According to HSE06 hybrid DFT, KRbAuBr3Cl (Pm) has a DOS near E_F (about ±0.4 eV) of 0.308 states/eV per atom, a VRH shear modulus G of 5.75 GPa, a modulus of elasticity (Hill average) of 14.60 GPa, a highest phonon frequency at q = 0 for the cell used in the calculation of 235.6 cm⁻¹, a mixing enthalpy with respect to Amm2 Rb2AuBr3Cl and Amm2 K2AuBr3Cl of 0.349 meV atom⁻¹ and a Poisson's ratio (Hill) of 0.270. According to DFT (PBEsol), LiSr2NTe (#123) has a formation enthalpy of -1.06 eV atom⁻¹. At the HSE12s level, AuZn (#187) shows a mean atomic volume of 18.9 A^3/atom. Experiment gives AuZn (Pm-3m) a volume of 15.48 Å³/atom (diffraction). At the r²SCAN+D3(BJ) level, AgAuS (#11) (under biaxial strain of -2% in the (100) plane) shows a strain energy per atom of 4.132 meV atom⁻¹ and an average in-plane stress (tensile positive) of -1.564 GPa. According to PET-OMAD-S (machine-learned potential), BeHg3S4 (#121) (remark: without LO-TO splitting) has a maximum zone-center phonon frequency (no LO-TO splitting) of 502 cm⁻¹. At the DFT (PBEsol) level, Cd2BeS2Te (#156) shows a lowest optical phonon frequency at Γ (imaginary shown as negative) of 32.03 cm⁻¹. According to HSE06 hybrid DFT, 8H-zinc sulfide (#186) (under biaxial strain of -3.6% in the (10-10) plane, other dimensions fixed) has a calculated band-gap energy of 3.59 eV. Experiment gives unstrained ZnS (8H, P63mc) a band gap of 3.83 eV. According to vdW-DF-C09, VTaCSe2 (#156) (under biaxial strain of +0.75% in the (11-20) plane) has a DOS near E_F (about ±0.2 eV) of 0.229 states/eV per atom, a strain energy per atom of 0.919 meV atom⁻¹ and an average in-plane stress (tensile positive) of 1.232 GPa. At the DFT (PBEsol) level, CdNbPt2 (#123) shows a mean atomic volume of 16.3 A^3/atom. At the LAK level, MgY2HfO6 (R-3) (remark: doubtful: it includes the strain energy of another functional's geometry) shows a formation enthalpy of -3.66 eV atom⁻¹. According to optB88-vdW, ReMo2Se2Te4 (P-6m2) has a DOS near E_F (about ±0.2 eV) of 0.270 states/eV per atom. At the HSE06 hybrid DFT level, LaPtGe3 (#107) shows a formation enthalpy of -0.85 eV atom⁻¹. According to PET-MAD-S 1.6 (machine-learned potential), Cd2Be4S3Se3 (#156) has a stiffness matrix element C44 of 30.31 GPa, a Poisson's ratio (Hill) of 0.279, a longitudinal sound velocity v_l (polycrystalline) of 5.247 km s⁻¹, a v_t (polycrystal) of 2.906 km s⁻¹ and an elastic-constant Debye temperature T_D of 359.9 K. According to HSE06 hybrid DFT, Ga2Y3N5 (#160) has a calculated band-gap energy of 2.07 eV. According to LDA (VWN), CaPt3B (#99) has a DOS near E_F (about ±0.2 eV) of 0.337 states/eV per atom. At the DFT (PBEsol) level, ThCr2Si2-type SrCo2Si2 (I4/mmm) (+0.5% biaxial strain in the (001) plane) (remark: without LO-TO splitting) shows a maximum zone-center phonon frequency (no LO-TO splitting) of 393 cm⁻¹. At the rev-vdW-DF2 level, BaSn2 (#164) shows a mean atomic volume of 35.3 A^3/atom. As measured, it has a volume of 34.65 Å³/atom (293 K, diffraction). According to MN12-SX, monoclinic gallium(III) sulfide (at a pressure of 8 GPa) has a calculated minimum direct energy gap of 3.426 eV. Measurements on Ga2S3 (Cc) at ambient pressure find a band gap of 3.2 eV. According to r2SCAN meta-GGA, Pb3SnS2Se2 (#65) (at a pressure of 2 GPa) (remark: without LO-TO splitting) has a maximum zone-center phonon frequency (no LO-TO splitting) of 227 cm⁻¹. At the B3PW91 level, CuSiSbS (#160) shows a calculated minimum direct energy gap of 2.103 eV. At the SevenNet-l3i5 (machine-learned potential) level, BaCaOS (P63mc) (remark: without LO-TO splitting) shows a maximum zone-center phonon frequency (no LO-TO splitting) of 548 cm⁻¹. According to PET-MAD-S 1.6 (machine-learned potential), NaBiTe2 (#166) has a lowest optical phonon frequency at Γ (imaginary shown as negative) of 61.47 cm⁻¹. At the r2SCAN meta-GGA level, CdZrIrNi (#216) shows a DOS near E_F (about ±0.2 eV) of 0.612 states/eV per atom and a ⟨v_F⟩ of 4.590 10⁵ m/s. According to PET-OMAD-S (machine-learned potential), NaTlCdTe2 (C2/m) has an incompressibility of 22 GPa. According to DFT (PBEsol), In2Ga2AlSb5 (#119) has an incompressibility of 48 GPa. According to DFT-LDA, titanium aluminide (TiAl) (#227) has a DOS near E_F (about ±0.2 eV) of 1.608 states/eV per atom, a ⟨v_F⟩ of 2.124 10⁵ m/s, a degree of spin polarisation around E_F of 5.17 % and a maximum local spin moment of 0.387 Bohr magnetons. According to PET-OMAD-S (machine-learned potential), NbRu2Mo5 (#139) has a lowest optical phonon frequency at Γ (imaginary shown as negative) of -85.91 cm⁻¹. According to r2SCAN meta-GGA, MoCuAl4 (R-3m) has a mean atomic volume of 16.8 A^3/atom. According to r²SCAN+SOC, RaMgAsH (P3m1) has a harmonic mean of the directional hole effective masses of 0.749 m_e. According to DFT (PBEsol), AuPd2Sn (#156) has a formation enthalpy of -0.02 eV atom⁻¹. At the HISS level, CoRh7 (Fm-3m) (remark: not the ground state) shows a total magnetic moment per atom of 0.43 μB per atom. According to r2SCAN meta-GGA, LiInC (#216) has a calculated minimum direct energy gap of 0.346 eV.